Calculated properties

crystal; space group; case; experiment; theory; remark; magnetization M [μB per atom]
RbMnCrF6; Imma; -; -; r2SCAN; -; 0.89
Hf₃VCN₃; Amm2, orthorhombic; FM spin arrangement; -; LDA; -; 0.02
CaCrMoO₆; P312, trigonal; -; -; PBEsol; -; 0.22
FeNbO₃; Cmcm, orthorhombic; -; -; r2SCAN; -; 0.61
monoclinic sodium nickel oxide; -; -3.6% (001) biaxial strain, out-of-plane dimension fixed; -; r2SCAN; -; 0.25
Ca₃CrMnO₆; R3̄c, rhombohedral; -; -; PBE+U; -; 0.64
TaW₂ReSe₈; Pmm2, orthorhombic; uniaxial strain ε = +1.6% along [001]; -; r²SCAN+rVV10; -; 0.03
cobalt ferrite (CoFe₂O₄); Fd3̄m, cubic; -; saturation moment per atom = 0.529 μB (inverse spinel, extrapolated to 0 K); optB86b-vdW; -; 0.71
manganese thiochromite (MnCr₂S₄); C2/m, monoclinic; -; MnCr2S4 (Fd-3m): saturation moment per atom = 0.1757 μB (single crystal, 1.8 K, SQUID magnetometry); revTPSS; -; 0.14
BaNi₂Al₉; P6/mmm, hexagonal; -; -; PBE; -; 0.00
W₄VN₅; I4/m, tetragonal; at 3 GPa; -; PBEsol; doubtful; 0.21
titanium tribromide (TiBr₃); -; free-standing 2D crystal; -; r²SCAN+rVV10; -; 0.25
Mn₂AuGa; P4/mmm, tetragonal; -; -; r2SCAN; -; 0.00
FeCoNi; Amm2, orthorhombic; (001) in-plane biaxial strain of -3%; unstrained Fe0.333Co0.333Ni0.333 (alloy, Fm-3m): saturation moment per atom = 1.702 μB (5 K, SQUID magnetometry); PBEsol; -; 1.50
Sc2BiFeO6; Cm; -; -; B3LYP; -; 0.50
Eu3CoO4; Pm-3m; -; -; PBE; -; 2.76
Mn₂FePtPd₄; Pmm2, orthorhombic; -; -; PBE; not the ground state; 1.53
Fe₂Pd; P3̄m1, trigonal; constrained to the Fe₂Ni lattice; -; LDA (VWN); -; 0.00
MgMn₂F₁₀; C2, monoclinic; -; -; PBE+U; -; 0.46
MnSe2; Pa-3; spins alternating (001) planes; MnSe2 (P-3m1): saturation moment per atom = 1.3 μB (monolayer, film, approximate, MBE-grown on GaSe-seeded GaAs); LDA; -; 0.00
PbFe₂ZrO₆; R3, rhombohedral; -; -; PBE+U; -; 0.00
NiSnTa₂O₈; C2/m, monoclinic; -; -; LDA; -; 0.17
IrMoO₄; Cmmm, orthorhombic; -; -; LDA; not the ground state; 0.00
europium digermanide (EuGe₂); P6/mmm, hexagonal; (0001) in-plane biaxial strain of +3%; -; LDA; -; 2.28
Co₃NiCu₃In; P6̄m2, hexagonal; -; -; LDA (VWN); -; 0.58
MnZnSb₂O₇; C2, monoclinic; uniaxial strain ε = +1.6% along [010]; -; HSEsol; -; 0.45
CaFe₄Sb₁₂; Im3̄, cubic; -; -; PBE; -; 0.12
CoV₂RuO₆; R3, rhombohedral; (0001) in-plane biaxial strain of -1%; -; LDA; -; 0.30
L12-ordered AuNi₃; -; -; Ni0.75Au0.25 (alloy, Fm-3m): saturation moment per atom = 0.32 μB (quenched solid solution, from saturation magnetisation extrapolated to 0 K); LAK; -; 0.60
CaCuV₄O₁₂; P1̄, triclinic; +1.5% (001) biaxial strain, out-of-plane dimension fixed; -; LDA; -; 0.00
ScFe4AlN2; P-6m2; -; -; PBEsol; not the ground state; 0.22
nickel (Ni); Fm3̄m, cubic; -; saturation moment per atom = 0.6 μB (bulk); LDA; -; 0.58